crystal, space group, case, theory, atomic volume [Å^3/atom], expt.
BAs, P3m1, -, r2SCAN+rVV10, 18.5, BAs (F-43m): volume 13.63 Å³/atom (diffraction)
ordered W₀.₇₅Mo₀.₂₅Se₂, Imm2, +1% biaxial strain in the (001) plane, PBE+D3(BJ), 20.2, -